Computed values

DFT (r2SCAN) run on Nb (space group Im-3m) finished: formation energy = 0.00 eV per atom
DFT (r2SCAN) run on Pd6AlSe2 (space group I4mm) finished: formation energy = -0.45 eV per atom
DFT (r2SCAN) run on Ti4GaAl5 (space group P4/m) finished: formation energy = -0.47 eV per atom
DFT (r2SCAN) run on In7Te10 (space group R32) finished: formation energy = -0.46 eV per atom
r2SCAN+rVV10 run on Hg2CdTe2S (space group I-4m2) finished: formation energy = -0.27 eV per atom
DFT (r2SCAN) run on Sr3Lu4O9 (space group R32) finished: formation energy = -3.48 eV per atom
hybrid DFT (HSE06) run on Ba4HfTi3O12 (space group I4mm) finished: formation energy = -3.28 eV per atom
r2SCAN+rVV10 run on orthorhombic SiSe2 (space group Ibam) finished: formation energy = -0.49 eV per atom [experimental value: formation enthalpy = -180 kJ/mol (298 K, thermochemical tables)]